1. SnTiO3 (space group P2_1/m, no. 11): SevenNet-l3i5 (machine-learned potential) (remark: without LO-TO splitting) highest zone-center phonon 746 cm⁻¹; vs experiment: SnTiO3 (R-3): highest zone-centre phonon 706 cm⁻¹ (powder, 300 K, Raman)
2. BaLa2PdO5 (space group P4/mbm), Fe substituting for Pd, 1 in 4: GGA-PBEsol net spin moment of the cell 4 μB, largest spin moment on one atom 3.267 μB
3. MgGdAg (space group P-62m, no. 189), (10-10) surface plane, 6.6 Å slab: r²SCAN (remark: not the ground state; doubtful: the cell's symmetry or starting geometry may have kept it from a lower structure) magnetic moment 2.71 μB per atom
4. LaNiGa (space group P6_3/mmc, no. 194), neutral missing nickel atom, pure-element reservoirs, 24-atom supercell: r2SCAN+rVV10 formation energy 1.10 eV
5. Ta2MoGe2Si4 (space group C2, no. 5): MACE-MPA-0 (machine-learned potential) bulk modulus 230 GPa
6. Nb2SiC (space group P6_3/mmc, no. 194): r2SCAN+rVV10 density of states within about 0.4 eV of the Fermi level 0.340 states/eV per atom
7. SnTeS (space group P4_2mc, no. 105): LDA (remark: doubtful: it relaxed to a cell whose proportions differ from the given one's by over 8%) volume 28.5 Å³ per atom
8. Hf3RhS6 (space group R-3, no. 148): HSE06 density of states within about 0.2 eV of the Fermi level 0.433 states/eV per atom
9. Ag2CuPSe4 (space group I-4, no. 82), silicon substituting for phosphorus, site fraction 1/5: HSE06 (remark: doubtful: the k-mesh, or the interpolation on it, may be too coarse) calculated widest gap near the Fermi level 1.265 eV
10. V3Cr4 (space group R3m), (11-20) surface, 6.1 Å film: HISS density of states within about 0.2 eV of the Fermi level 0.728 states/eV per atom
11. Sr2Au2Ge3 (space group P2_1/m, no. 11), zinc substituting for germanium (9-fold site), site fraction 1/12: HSE06 density of states within about 0.4 eV of the Fermi level 0.271 states/eV per atom
12. ordered Mg0.5Cd0.5Se (space group P-4m2, no. 115), bismuth substituting for selenium, site fraction 1/16: MACE-MPA-0 (machine-learned potential) substitution energy 2.54 eV